We ran HSE12s+SOC on Co2 Cu2 In2 Ti1 Zr1 in P-4m2, No. 115 (+1.6% biaxial strain in the (110) plane, other dimensions held) and found that its density of states within about 0.2 eV of the Fermi energy is 0.405 states/eV per atom, its strain-induced change in total energy is 6.302 meV/atom and its mean in-plane normal stress in the tension-positive convention is 3.911 GPa.

We ran HSE06 on Au1 Ca2 Cu1 P2 in P-6m2, No. 187 (-1% biaxial strain in the (10-10) plane) and found that its lowest optical-branch frequency at the BZ center (negative for an imaginary mode) is 76.87 cm-1.

When Ca2 Ni1 Pt3 in R-3m, No. 166 is calculated with HSE06, the elastic stiffness constant C33 is 206.0 GPa, the elastic stiffness constant C44 is 45.67 GPa, the polycrystalline Poisson's ratio ν (Hill average) is 0.310, the polycrystalline longitudinal elastic wave velocity v_l is 4.277 km s⁻¹, the v_t (polycrystal) is 2.245 km s⁻¹ and the Debye temperature derived from elastic moduli is 286.4 K.

We ran rSCAN on Co4N in Pm-3m and found that its density of states within about 0.2 eV of the Fermi energy is 1.011 states/eV per atom, its spin polarisation near the Fermi level is -80.57 % and its maximum atom-resolved spin moment is 2.075 μB. In the lab, Co4N (Pm-3m) shows an ordered moment of 1.43 μB (film, for Co, 300 K, XMCD).

When As2 Ca1 O8 Pt1 in C2/m, No. 12 is calculated with LDA, the calculated lowest direct band-gap energy E_dir is 1.603 eV.

We ran HSE06 on Al1 As2 B3 P2 in P3m1, No. 156 (-1% biaxial strain in the (0001) plane) (remark: without LO-TO splitting) and found that its top zone-centre optical mode is 767 cm-1.

We ran AM05 on Ge1 Si1 in Fmmm, No. 69 (-1% biaxial strain in the (001) plane) and found that its strain-induced change in total energy is 2.008 meV/atom and its mean in-plane normal stress in the tension-positive convention is -1.401 GPa.

We ran HSE06 on Ag2 Cd1 S4 V1 in I-4, No. 82 and found that its volume per atom is 23.2 Å3/atom.

When Cd2 O6 Sr1 W1 in C2/m, No. 12 is calculated with HSE06, the calculated lowest direct band-gap energy E_dir is 3.456 eV.

When Br1 Li1 S1 Zn1 in P3m1, No. 156 is calculated with PBEsol, the static dielectric constant κ is 6.7.

We ran LDA on Ca1 Mg5 N4 in C2, No. 5 and found that its conduction-band effective mass is 0.17 m_0.

When SrYScTe4 in P2/m is calculated with r2SCAN, the volume per atom is 36.1 Å3/atom.

When MgGaPd2 in Fm-3m is calculated with HSE06, the lowest optical-branch frequency at the BZ center (negative for an imaginary mode) is 111.1 cm-1.

We ran PBEsol on CsK4H5 in C2/m (-1% biaxial strain in the (001) plane) (remark: without LO-TO splitting) and found that its top zone-centre optical mode is 756 cm-1.

We ran r2SCAN on As2 In4 N1 Sb1 in Pmm2, No. 25 and found that its mass density is 5.954 g/cc, its average distance from each atom to its closest neighbor is 2.437 angstrom, its unit-cell edge length a is 4.172 angstrom, its lattice constant b is 8.524 angstrom, its cell parameter along the c axis is 5.842 angstrom and its average bond length from Sb to its 4 closest atoms is 2.806 angstrom.

When Cd5ZnS5Te in Cm is calculated with PBEsol (remark: without LO-TO splitting), the top zone-centre optical mode is 330 cm-1.

When Cd1 Se4 Zn3 in Amm2, No. 38 is calculated with r2SCAN (remark: without LO-TO splitting), the top zone-centre optical mode is 224 cm-1.

We ran GW (G₀W₀@HSE06) on CaMgBiBr in R-3m and found that its calculated lowest direct band-gap energy E_dir is 2.323 eV.

When InAl3AsSb3 in Cm (+1% biaxial strain in the (001) plane) is calculated with r2SCAN, the volume per atom is 29.3 Å3/atom.

When Ag2 Ga1 Ge1 Sr1 in I4mm, No. 107 is calculated with HSE06, the lowest optical-branch frequency at the BZ center (negative for an imaginary mode) is 51.48 cm-1.

When Cd3 Ge1 I8 in R-3m, No. 166 (+1% biaxial strain in the (0001) plane) is calculated with rVV10, the lowest optical-branch frequency at the BZ center (negative for an imaginary mode) is 32.98 cm-1.

We ran SevenNet-0 (machine-learned potential) on Hf4Al in I4/m and found that its formation energy is -0.19 eV/atom.

When Ag2 K3 Na1 Te3 in Amm2, No. 38 is calculated with r2SCAN, the average bond length from Ag to its 12 closest atoms is 3.457 angstrom.

When Li1 O6 P2 Ru1 in R3, No. 146 is calculated with r2SCAN, the magnetic moment per atom is 0.10 Bohr magnetons per atom.

When Al3 P1 Sb2 in I-4m2, No. 119 (+1% biaxial strain in the (110) plane, other dimensions held) is calculated with r2SCAN, the average distance from each atom to its closest neighbor is 2.562 angstrom, the minimum first-shell distance around Al is 2.470 angstrom and the largest Al–ligand distance in the first coordination shell is 2.655 angstrom.

When Ca1 Pb2 S2 Se1 Sr1 Te1 in Pm, No. 6 is calculated with PET-OMat-S (machine-learned potential), the G_VRH is 24.01 GPa, the aggregate Young's modulus Y (VRH) is 59.85 GPa, the maximum zone-centre phonon frequency ω_max of the modelled cell is 204.6 cm-1, the E_mix (ref. SrCaPb2TeS3 and SrCaPb2TeSe3, both Pm) is -8.534 meV/atom, the polycrystalline Poisson's ratio ν (Hill average) is 0.246 and the polycrystalline longitudinal elastic wave velocity v_l is 3.544 km s⁻¹.

We ran PBEsol on TiOsIrAl in F-43m and found that its formation energy is -0.85 eV/atom.

When Ag1 Ga1 Sr2 in Amm2, No. 38 is calculated with LDA, the density of states within about 0.2 eV of the Fermi energy is 0.759 states/eV per atom, the Fermi-surface average of v_F is 3.913 10⁵ m/s, the direction-averaged Drude plasma frequency is 3.792 eV and the orientation-averaged ρλ product is 16.96 10⁻¹⁶ Ω m².

We ran PET-OMat-S (machine-learned potential) on Co4 Fe1 Sc5 in P4/mmm, No. 123 (remark: without LO-TO splitting) and found that its top zone-centre optical mode is 306 cm-1.

We ran HSE06 on Ru1 S1 Zr1 in F-43m, No. 216 and found that its volume per atom is 17.2 Å3/atom.

We ran PET-OMAD-S (machine-learned potential) on Al2 P1 Sb1 in P3m1, No. 156 (+1% biaxial strain in the (0001) plane) and found that its lowest optical-branch frequency at the BZ center (negative for an imaginary mode) is 67.09 cm-1.

When P1 Pd1 Sr1 in P-6m2, No. 187 is calculated with AM05 (remark: without LO-TO splitting), the top zone-centre optical mode is 309 cm-1.